DFT results

- TiO2 [P3221]: PBE (remark: without LO-TO splitting) maximum zone-center phonon frequency (no LO-TO splitting) 953 1/cm; vs experimental value: TiO2 (rutile, P42/mnm): highest zone-centre phonon = 826 cm⁻¹ (Raman-active B2g mode)
- RuB2 (ruthenium diboride) [Pmmn]: r²SCAN (remark: without LO-TO splitting) maximum zone-center phonon frequency (no LO-TO splitting) 828 1/cm
- rock-salt titanium(IV) carbide, 4 GPa: LDA (remark: without LO-TO splitting) maximum zone-center phonon frequency (no LO-TO splitting) 566 1/cm
- tetragonal yttrium oxide chloride: PBEsol (remark: without LO-TO splitting) maximum zone-center phonon frequency (no LO-TO splitting) 521 1/cm
- NaI [Fm-3m]: PBEsol (remark: without LO-TO splitting) maximum zone-center phonon frequency (no LO-TO splitting) 120 1/cm; vs experimental value: NaI (Fm-3m): highest zone-centre phonon = 115 cm⁻¹ (film, far-infrared transmission)
- CuAu-type NaBi, 1 GPa: r²SCAN (remark: without LO-TO splitting) maximum zone-center phonon frequency (no LO-TO splitting) 176 1/cm
- CoMoSi4 [Cmmm]: PET-OMat-S (machine-learned potential) (remark: without LO-TO splitting) maximum zone-center phonon frequency (no LO-TO splitting) 404 1/cm
- TaNbCSi [R3m]: PBE (remark: without LO-TO splitting) maximum zone-center phonon frequency (no LO-TO splitting) 663 1/cm
- MgSnSeTe [P4/mmm]: PET-MAD-S 1.6 (machine-learned potential) (remark: without LO-TO splitting) maximum zone-center phonon frequency (no LO-TO splitting) 173 1/cm
- CaF2 (calcium difluoride) [Pmc21], +3.38% shear deformation between [100] and [010]: PBE (remark: without LO-TO splitting) maximum zone-center phonon frequency (no LO-TO splitting) 390 1/cm; vs experimental value: unstrained CaF2 (fluorite, Fm-3m): highest zone-centre phonon = 323 cm⁻¹ (single crystal, 300 K, Raman spectroscopy)
- ordered PtNiGe0.75Si1.25 [Pm]: PET-OMat-S (machine-learned potential) (remark: without LO-TO splitting) maximum zone-center phonon frequency (no LO-TO splitting) 422 1/cm
- C (carbon), isolated sheet, biaxially strained in plane by -2.4%: CHGNet 0.3.0 (machine-learned potential) (remark: without LO-TO splitting) maximum zone-center phonon frequency (no LO-TO splitting) 1336 1/cm